ZrCuSi2 (P4/nmm) (-1% biaxial strain in the (001) plane) was studied in GGA-PBEsol, where its V/N equals 15 Å³ per atom.

Within GGA-PBEsol, ZnAl2S4 (Fd-3m) is found to have an average electron effective mass of 0.42 m_e.

Within PW91, L10 FeNi (P4/mmm) is found to have a ΔH_f of -0.1 eV atom⁻¹.

Ti7C3N4 (I4mm) was studied in GGA-PBEsol, where its density of states within about 0.4 eV of the Fermi energy equals 0.317 states/eV per atom.

Within r²SCAN, TiSiC2 (P3m1) is found to have a hole conductivity effective mass (directional harmonic mean) of 0.722 m_e.

CdSn3O4 (P4mm) was studied in LAK (remark: doubtful: it includes the strain energy of another functional's geometry), where its ΔH_f equals -1.3 eV atom⁻¹.

Within HSE06@PBE, orthorhombic ZnSnN2 (Pna21) is found to have a theoretical min. direct gap of 1.326 eV.

Within PET-OMat-S (machine-learned potential), Ti2HfMoC4 (P2/m) (+2.4% uniaxial strain along [001]) is found to have a strain energy per atom of 8.268 meV atom⁻¹ and an applied uniaxial stress (σ > 0 for tension) of 10.15 GPa.

Within GGA-PBE, an isolated sheet of MoCl3 (+1.2% biaxial strain in its plane) is found to have a largest local magnetic moment (spin contribution) of 0.776 Bohr magnetons.

VNbCN (P3m1) was studied in GGA-PBEsol, where its ΔH_f equals -0.8 eV atom⁻¹.

Experiment gives NaFeF3 (Pnma) an ordered moment of 4.242 μB (for Fe, powder neutron diffraction). NaFeF3 (Cmcm) (spins ferromagnetic) was studied in PW91, where its largest local magnetic moment (spin contribution) equals 3.680 Bohr magnetons.

Within GGA-PBEsol, Ag2Nb4O11 (C2/m) (remark: doubtful) is found to have a hole conductivity effective mass (directional harmonic mean) of 2.819 m_e.

Within MACE-MPA-0 (machine-learned potential), Li3GaO3 (R32) is found to have a ΔH_f of -1.7 eV atom⁻¹.

Within PW91, a sheet of W2S3Se (+1.5% uniaxial strain along a shortest lattice vector, other dimensions held) (remark: doubtful) is found to have an ionization energy of 5.4 eV.

Co3NiSi8 (I4/mmm) (+1.5% biaxial strain in the (001) plane) was studied in GGA-PBE, where its V/N equals 13 Å³ per atom.

Within PBE+D3(BJ), ordered W0.5Mo0.5S2 (P-6m2) is found to have a total (electronic + ionic) dielectric constant of 12.

Bi2Al4O9 (Pbam) (-0.75% biaxial strain in the (001) plane) was studied in LAK, where its average electron effective mass equals 0.58 m_e.

An isolated sheet of TaWS4 (+2.25% uniaxial strain in its plane, at right angles to a shortest lattice vector, other dimensions held) was studied in GGA-PBEsol, where its density of states within about 0.2 eV of the Fermi energy equals 0.396 states/eV per atom, its strain energy per atom equals 5.896 meV atom⁻¹ and its uniaxial membrane stress (negative in compression) equals 2.905 N/m.

ordered MgS0.25Te0.75 (P-4m2) (+0.75% biaxial strain in the (001) plane) was studied in GGA-PBE, where its strain energy per atom equals 0.381 meV atom⁻¹ and its half-trace of the in-plane stress tensor (compression negative) equals 0.264 GPa.

LuInGa2O6 (R3) was studied in MACE-MPA-0 (machine-learned potential), where its V/N equals 12 Å³ per atom.

Within GGA-PBE, NbC (P6_3/mmc) is found to have a density of states within about 0.2 eV of the Fermi energy of 0.466 states/eV per atom and a mean Fermi velocity ⟨v_F⟩ of 5.769 10⁵ m/s.

Within DFT-LDA, Ge3Si5C4 (Pm) (at 10 GPa) is found to have a V/N of 12 Å³ per atom.

Sn3S5Se (P3m1) was studied in PBE+D3(BJ), where its lowest optical-branch frequency at the BZ center (negative for an imaginary mode) equals 24.09 cm⁻¹.

Within SevenNet-l3i5 (machine-learned potential), Ag2BiPO6 (R3) is found to have a V/N of 13 Å³ per atom.

Within r²SCAN, Mo2Ta3N5 (R-3m) (at 20 GPa) (remark: doubtful) is found to have a density of states within about 0.2 eV of the Fermi energy of 0.455 states/eV per atom.

Experimentally, RuAl (Pm-3m) has a volume of 13.39 Å³/atom (diffraction). B2 RuAl (Pm-3m) was studied in vdW-DF-cx, where its V/N equals 13 Å³ per atom.

Within GGA-PBE, SnPbS4 (P3m1) is found to have an average electron effective mass of 0.38 m_e.

Within r²SCAN, Mg3Cu2O5 (Immm) (remark: doubtful: it includes the strain energy of another functional's geometry) is found to have a ΔH_f of -2.0 eV atom⁻¹.

Within GGA-PBEsol, ordered Cd0.25Hg0.75Te (P-43m) is found to have a density of 7.367 g/cm³, a mean nearest-neighbor separation of 2.817 Å, a cell parameter a of 6.511 Å and an average distance from the Hg site to its 4 nearest neighbors of 2.821 Å.

Co2PdNi3 (P3m1) (-4.5% biaxial strain in the (0001) plane, other dimensions held) was studied in EAM (force field), where its strain energy per atom equals 73.51 meV atom⁻¹ and its half-trace of the in-plane stress tensor (compression negative) equals -25.23 GPa.

As measured, LiAlH4 (P21/c) has a volume of 11.47 Å³/atom (diffraction). Within GGA-PBEsol, LiAlH4 (I41/a) is found to have a V/N of 8 Å³ per atom.

purple plague (AuAl2) (Fm-3m) was studied in GGA-PBEsol (remark: without LO-TO splitting), where its top zone-centre optical mode equals 269 cm⁻¹.